Simulation summary

rMS-RPBEl run on Ba2Sc2Ag2S4TeSe (space group Amm2) finished: atomic volume = 26.0 Å³ per atom
hybrid DFT (HSE06) run on CdHg3ZnS5 (space group R3m) finished: atomic volume = 24.6 Å³ per atom
r2SCAN+D3(BJ) run on Nb2Te (space group P4/nmm) finished: atomic volume = 21.3 Å³ per atom
HISS run on InGa3AlSb5 (space group R3m) finished: atomic volume = 29.6 Å³ per atom
DFT (r2SCAN) run on TaW5Nb2 (space group I4/mmm) finished: atomic volume = 16.5 Å³ per atom
HSEsol run on CaRhNiSi2 (space group I-4m2), [110] axis strained uniaxially by +1.2% finished: atomic volume = 15.4 Å³ per atom
PET-OMAD-S (machine-learned potential) run on RuRh3Al4 (space group P4/mmm) finished: atomic volume = 13.1 Å³ per atom
BEEF-vdW run on Ga2PSb (space group R3m), [0001] axis strained uniaxially by +1.2% finished: atomic volume = 25.9 Å³ per atom
DFT-PBEsol run on sodium zinc arsenate (space group I-4), [100] axis strained uniaxially by +1% finished: atomic volume = 14.4 Å³ per atom
DFT-PBEsol run on Nb2WC2 (space group R3m) finished: atomic volume = 12.2 Å³ per atom
DFT-PBEsol run on tetragonal silicon(IV) sulfide finished: atomic volume = 21.7 Å³ per atom; vs experiment: volume = 21.34 Å³/atom (diffraction)
hybrid DFT (HSE06) run on PbCdSn2Se4 (space group P2/m), [100] axis strained uniaxially by -1.5% finished: atomic volume = 26.5 Å³ per atom
SG4 run on Ag8SF6 (space group R-3), +1.5% isotropic strain within the (10-10) plane finished: atomic volume = 15.7 Å³ per atom
HSE12s run on Ta3VRh4 (space group I4/mmm) finished: atomic volume = 14.9 Å³ per atom
DFT-PBEsol run on gray tin (elemental tin), +1.5% isotropic strain within the (001) plane finished: atomic volume = 35.5 Å³ per atom; vs experiment: unstrained Sn (Fd-3m): volume = 34.19 Å³/atom (diffraction)
hybrid DFT (HSE06) run on LaOs2Si2 (space group I4/mmm) finished: atomic volume = 17.8 Å³ per atom